{"compound": "alpha-HgI2", "system": "two-dimensional structure, 1L", "method": "DFT (LDA)", "calculated direct gap Eg,dir [eV]": 1.816, "lab value": "bulk HgI2 (tetragonal, P42/nmc): band gap = 2.13 eV (298 K)"}
{"compound": "HfSSe", "space_group": "P2/m", "method": "PBE0@PBE", "calculated direct gap Eg,dir [eV]": 2.166}
{"compound": "Cd2ZnTe3(110) surface", "space_group": "Cmc2_1", "system": "13.2 Å thick", "method": "DFT-PBEsol", "calculated direct gap Eg,dir [eV]": 1.443}
{"compound": "3R-MoSe2", "system": "two-dimensional structure, thickness of 5 layers", "method": "r2SCAN+rVV10", "calculated direct gap Eg,dir [eV]": 1.349, "lab value": "bulk MoSe2 (P63/mmc): smallest direct gap = 1.47 eV (single crystal, optical absorption)"}
{"compound": "MoSSe", "space_group": "P-3m1", "system": "two-dimensional structure, thickness of 2 layers", "method": "vdW-DF-cx", "calculated direct gap Eg,dir [eV]": 1.668}
{"compound": "Y2ScAlO6", "system": "(11-20)-cut slab, approximately 8 Å thick, with S on the outermost O sites", "method": "HSEsol", "calculated direct gap Eg,dir [eV]": 4.452}
{"compound": "Sn2GeSe6", "space_group": "P-31m", "system": "two-dimensional structure, thickness of 2 layers", "method": "PBEsol+D3", "calculated direct gap Eg,dir [eV]": 0.521}
{"compound": "ordered CdS0.25Se0.75(010) surface", "space_group": "Cm", "system": "8.7 Å thick", "method": "HSE06@PBE", "calculated direct gap Eg,dir [eV]": 2.327}
{"compound": "alpha-cristobalite SiO2(001) surface", "system": "8.6 Å thick", "method": "HSE06@PBE", "calculated direct gap Eg,dir [eV]": 5.662, "lab value": "bulk SiO2 (P42/mnm): optical gap = 8.75 eV (single crystal, 290 K, optical absorption threshold)"}
{"compound": "InGaAlP3", "space_group": "P3m1", "method": "DFT-PBEsol", "calculated direct gap Eg,dir [eV]": 1.078}
{"compound": "monoclinic HfO2", "space_group": "P21/c", "system": "(010) surface, 10.4 Å film", "method": "HSE06@PBE", "calculated direct gap Eg,dir [eV]": 3.315, "lab value": "bulk HfO2 (monoclinic, P21/c): smallest direct gap = 5.61 eV (powder, 300 K, diffuse reflectance)"}
{"compound": "GeSi2(11-20) surface", "space_group": "P3m1", "system": "H-terminated 5.8 Å slab", "method": "r2SCAN+rVV10", "calculated direct gap Eg,dir [eV]": 1.719}
{"compound": "cubic diamond (C)", "system": "(111) surface, H-terminated 22.7 Å slab", "method": "non-SCC DFTB+LJ (tight binding)", "calculated direct gap Eg,dir [eV]": 7.746, "lab value": "bulk C (diamond, Fd-3m): smallest direct gap = 7.12 eV (natural diamond, onset of direct absorption, optical absorption)"}
{"compound": "Mg6SiSnGe", "space_group": "Imm2", "system": "(100) surface, 6.9 Å film", "method": "DFT-HSE06", "remark": "doubtful: the step to a band edge, which was taken from another method's bands, may not hold here", "calculated direct gap Eg,dir [eV]": 0.323}
{"compound": "BiSbSe3", "space_group": "Pnma", "method": "optB86b-vdW", "calculated direct gap Eg,dir [eV]": 0.913}
{"compound": "CaMgSi(010) surface", "space_group": "Pnma", "system": "8.8 Å thick", "method": "DFT-PBEsol", "calculated direct gap Eg,dir [eV]": 0.361, "lab value": "bulk CaMgSi (Pnma): band gap = 0.26 eV (photoemission)"}
{"compound": "2H-ScCuO2(11-20) surface", "space_group": "P6_3/mmc", "system": "6.4 Å thick", "method": "HSEsol", "calculated direct gap Eg,dir [eV]": 3.483, "lab value": "bulk ScCuO2 (3-layer polytype, R-3m): optical gap = 3.88 eV (powder, UV-vis absorption spectra)"}
{"compound": "InGaO2", "space_group": "R3m", "system": "sheet, 2 layers", "method": "PBE+D3(BJ)", "calculated direct gap Eg,dir [eV]": 0.932}
{"compound": "ilmenite CdSnO3(11-20) surface", "system": "8.2 Å thick", "method": "AM05", "calculated direct gap Eg,dir [eV]": 1.234, "lab value": "bulk CdSnO3 (ilmenite, R-3): band gap = 3.07 eV"}
{"compound": "brookite TiO2(010) surface", "space_group": "Pbca", "system": "4.6 Å thick", "method": "DFT-HSE06", "calculated direct gap Eg,dir [eV]": 5.051, "lab value": "bulk TiO2 (brookite, Pbca): band gap = 3.0 eV"}
{"compound": "Ga2CO(11-20) surface", "space_group": "R3m", "system": "9.9 Å thick", "method": "DFT-r2SCAN", "calculated direct gap Eg,dir [eV]": 0.213}
{"compound": "Ga3As2Sb(010) surface", "space_group": "Imm2", "system": "12.5 Å thick", "method": "HSE06+D3(BJ)", "calculated direct gap Eg,dir [eV]": 1.235}
{"compound": "SnSi2Ge3(100) surface", "space_group": "Pmn2_1", "system": "H-terminated 4.1 Å slab", "method": "HSE06@PBE", "calculated direct gap Eg,dir [eV]": 2.736}
{"compound": "In2GaSb3(010) surface", "space_group": "Imm2", "system": "6.9 Å thick", "method": "PW91", "remark": "doubtful: the gap is so narrow that the bands may be crossed or inverted", "calculated direct gap Eg,dir [eV]": 0.518}